Within DFT (PBE), RbNiBr3 (P63/mmc) is found to have a cell volume per atom of 30.6 Å³/atom. When it is measured, the volume is 28.40 Å³/atom (diffraction).
geversite (PtSb2) was studied in DFT (PBEsol), where its cell volume per atom equals 22.5 Å³/atom. Measurements on PtSb2 (Pa-3) find a volume of 22.28 Å³/atom (diffraction).